| Crystal | Space group | Theory | Volume [Å3/atom] | lab value |
|---|---|---|---|---|
| LiFePdF6 | P-31c | r²SCAN | 12 | - |
| AcPd₂ | I4₁/amd, #141 | r²SCAN | 25 | - |
| FeThI₅Br | P1, #1 | r²SCAN+U+rVV10 | 39 | - |
| BaSrThO4 | Pmc21 | r²SCAN | 18 | - |
| BeBC | P3̄m1, #164 | GGA-PBE | 7 | - |
| selenium oxybromide | P1̄, #2 | r²SCAN+D4 | 28 | - |
| V₅C₃H₂ | R3̄m, #166 | r²SCAN | 8 | - |
| Na3Cu2Ni3O10 | C2/m | r²SCAN+U | 11 | - |
| RuO(SeO3) | C2/m | r²SCAN+rVV10 | 12 | - |
| Rb2Y2SnSe5 | P21/m | r²SCAN+rVV10 | 32 | - |
| Zr3I5Cl | C2/m | r²SCAN+rVV10 | 31 | - |
| MgIn₂SiP₄ | Pc, #7 | r²SCAN | 23 | - |
| potassium tetraiodopalladate | P4/mmm, #123 | GGA-PBEsol | 41 | - |
| SmIr₂B | P6₂22, #180 | GGA-PBE | 16 | - |
| thiogallate-type cadmium thioaluminate | - | HSEsol | 22 | volume 22.82 Å³/atom (diffraction) |
| Ta2ReSeS5 | Cm | r²SCAN+rVV10 | 19 | - |
| RbLiReCl₆ | Pmmm, #47 | r²SCAN+rVV10 | 27 | - |
| PbCu₂Sc₂O₅ | P2₁/m, #11 | r²SCAN+rVV10 | 14 | - |
| C₂NS₂Br₃ | Cm, #8 | r²SCAN+D4 | 25 | - |
| LiMgMnH₆ | I4̄m2, #119 | r²SCAN | 8 | - |
| Ca₂LuF₇ | Cmme, #67 | r²SCAN | 13 | - |
| CsZrVF7 | Cmcm | r²SCAN+U | 16 | - |
| lithium osmate | Im3̄, #204 | r²SCAN | 10 | - |
| Na₂CdPb | F4̄3m, #216 | GGA-PBE | 26 | volume 25.22 Å³/atom (diffraction) |
| TlCd₂Cl₅ | P3̄m1, #164 | HSEsol | 28 | - |
| RbCuHfTe₃ | P2₁/m, #11 | r²SCAN+rVV10 | 31 | - |
| Au₂Be | I4/mmm, #139 | r²SCAN | 14 | - |
| BeHfN2 | P3m1 | GGA-PBE | 11 | - |
| NaFeO₃ | R3̄, #148 | GGA-PBEsol | 11 | - |
| Na₅Li₆Mg₂ | P6/mmm, #191 | r²SCAN | 28 | - |
| LaCoSn | P4/nmm, #129 | r²SCAN | 25 | - |
| SrLaC₃ | I2₁3, #199 | r²SCAN | 18 | - |